Simulation summary

With PET-OMAD-S (machine-learned potential), we obtain for L21 TiCu2Al a bulk modulus K of 132 GPa. In the lab, MgS (Fm-3m) shows a bulk modulus of 78.9 GPa (powder, high-pressure equation of state). With PET-OMAD-S (machine-learned potential), we obtain for magnesium sulphide (MgS) (space group F-43m) a bulk modulus K of 56 GPa. With DFT (PBEsol), we obtain for Hf2TiC3 (space group Immm) a bulk modulus K of 255 GPa. With DFT (PBEsol), we obtain for iridium dioxide (IrO2) (space group P42/mnm) (pressurized to 9 GPa) a bulk modulus K of 343 GPa.